Simulation summary

At the rVV10 level, In2PbCl2Br2 (space group C2/m) shows a bulk modulus B of 21 GPa.
According to PET-OMat-S (machine-learned potential), ZrMnGe (space group P-62m) has a bulk modulus B of 103 GPa.
According to PET-OMat-S (machine-learned potential), Mg4La4CdHg3In4 (space group P-43m) has a bulk modulus B of 51 GPa.
According to LDA, tetragonal plumbous oxide (space group P4/nmm) has a bulk modulus B of 43 GPa. Measurements on it find a bulk modulus of 23.1 GPa (powder, high-pressure X-ray diffraction).
According to SevenNet-l3i5 (machine-learned potential), monoclinic CoCu5 (space group P2/m) has a bulk modulus B of 181 GPa.
According to MACE-MPA-0 (machine-learned potential), tetragonal CuPd12Sn3 (space group P4/mmm) has a bulk modulus B of 141 GPa.
According to PET-MAD-S 1.6 (machine-learned potential), wurtzite GaSb (space group P63mc) has a bulk modulus B of 49 GPa. When GaSb (zincblende, F-43m) is measured, the bulk modulus is 56.3 GPa.
At the PET-OMat-S (machine-learned potential) level, orthorhombic Mo3Pt5 (space group Pmm2) shows a bulk modulus B of 243 GPa.
According to MACE-MPA-0 (machine-learned potential), Zn2GaMg (space group Pmma) has a bulk modulus B of 53 GPa.
At the r2SCAN level, orthorhombic CdCsMg3P3 (space group Pmm2) (on the lattice of CsMg3CdAs3) shows a bulk modulus B of 24 GPa.
According to MACE-MPA-0 (machine-learned potential), CeNiSi (space group I41md) has a bulk modulus B of 98 GPa.
According to PET-OMat-S (machine-learned potential), tetragonal BiIn2Se (space group P4/mmm) has a bulk modulus B of 44 GPa.
At the r2SCAN level, tetragonal AlHfN (space group P4/nmm) shows a bulk modulus B of 149 GPa.
According to r2SCAN, trigonal F6LiPtRb (space group P312) has a bulk modulus B of 29 GPa.
According to PET-OMat-S (machine-learned potential), tetragonal Al4Ni3Rh (space group P4/mmm) has a bulk modulus B of 164 GPa.
At the PET-OMat-S (machine-learned potential) level, orthorhombic Au6Pd2Ru (space group Immm) shows a bulk modulus B of 147 GPa.
According to PET-OMat-S (machine-learned potential), tetragonal Fe5Nb4Zr (space group P4/mmm) (at 6 GPa) has a bulk modulus B of 198 GPa.
At the MACE-MPA-0 (machine-learned potential) level, trigonal Al3AsBP3 (space group P3m1) shows a bulk modulus B of 87 GPa.
At the PBEsol level, orthorhombic Au5Fe2Si (space group Pbam) (remark: not the ground state) shows a bulk modulus B of 159 GPa.
At the r2SCAN level, trigonal CuInNi2Sn4 (space group P-3m1) (on the lattice of Ni2PdCuSn4) shows a bulk modulus B of 133 GPa.
At the PET-MAD-S 1.6 (machine-learned potential) level, tetragonal CaIn2Pb (space group P4/mmm) shows a bulk modulus B of 40 GPa.
According to r2SCAN, trigonal Al3Co4Ti2 (space group P-3m1) has a bulk modulus B of 148 GPa.
According to PBEsol, tetragonal Cr5Ta4V (space group P4/mmm) has a bulk modulus B of 235 GPa.
At the MACE-MPA-0 (machine-learned potential) level, rhombohedral GdGe2In4Ni (space group R-3m) shows a bulk modulus B of 62 GPa.
According to r2SCAN, cubic Al4Co3Rh (space group Im-3m) has a bulk modulus B of 202 GPa.
According to SevenNet-0 (machine-learned potential), orthorhombic AgClNa2 (space group Cmcm) has a bulk modulus B of 17 GPa.
At the r2SCAN level, IrCo (space group Pm-3m) (on the lattice of IrAl) shows a bulk modulus B of 232 GPa.
At the PET-OMat-S (machine-learned potential) level, tetragonal Au2PbSn3 (space group P4_2/mcm) shows a bulk modulus B of 54 GPa.
At the r2SCAN level, tetragonal Au9MnTi2 (space group P4/mmm) shows a bulk modulus B of 141 GPa.
According to MACE-MPA-0 (machine-learned potential), quaternary Heusler CoCrFeGe (space group F-43m) has a bulk modulus B of 182 GPa.
At the PBEsol level, triclinic CdInLiSeTe2 (space group P1) (P1 order with 56% unlike pairs) shows a bulk modulus B of 31 GPa.
At the PBEsol level, monoclinic CaI2O2Sr2 (space group C2/m) shows a bulk modulus B of 32 GPa.